Calculated properties

| Crystal | Space group | Functional | Calculated band gap [eV] | measured |
|---|---|---|---|---|
| KYO₂ | R3̄m | HSE06 | 5.62 | - |
| KAg₃Se₂ | C2/m | r2SCAN+rVV10 | 0.25 | band gap 1.0 eV (powder, UV-vis spectroscopy) |